Formula	Symmetry	System	experiment	Theory	Theoretical band gap [eV]
AgInPo2	#122	-	-	HSE06	0.00
ilmenite-type LiAsO3	R-3	-	-	HSE06	5.85
CuMn3Se4	#121	-	-	r2SCAN+rVV10	0.00
TlBiKrO2	Cmcm	-	-	HSE06	3.30
NaCr2F6	P-1	-	-	r2SCAN+U	0.99
Br2Mg2S	#166	-	-	HSE06	5.04
double perovskite AuBiBr6Cs2	-	-	-	HSE06	0.91
F6KRb2Sc	#14	-	-	DD-r2SCANH with spin-orbit coupling	12.55
As2BaCaHg	#119	-	-	r2SCAN+rVV10	0.00
K2PbO3	Cmc21	start: r²SCAN	-	GW (G₀W₀@r2SCAN)	3.34
CrVO4-type gallium phosphate	-	-	GaPO4 (P3121): band gap = 7.1 eV	HSE06	5.33
ordered ZnTe0.75S0.25	#31	-	-	DD-RSH-CAM with spin-orbit coupling	2.62
Sn16ICl8F55	Pm	-	-	HSE06	2.55
CdNa2S2	#72	-	-	r2SCANh	2.86
Sr2MnMoO6	R-3	-	-	r2SCAN+U	1.31
BeNaP	#187	-	-	HSE06	1.28
LaSe2Tl	#194	-	-	DD-r2SCANH with spin-orbit coupling	2.48
Ba3F4Se	#166	-	-	r2SCANh	4.07
BaCuScTe3	#63	-	-	r2SCAN+rVV10	0.42
RbVCl3	P63/mmc	-	-	PBE	1.65
PbCl2-type cadmium fluoride	-	-	CdF2 (Fm-3m): band gap = 8.0 eV (approximate)	HSE06	5.05
CaRbSb	#129	-	-	HSE06	2.15
NaO6OsTe	#13	-	-	r2SCAN+rVV10	0.82
Li2ZnCl4 (lithium tetrachlorozincate)	#227	-	-	HSE06	5.82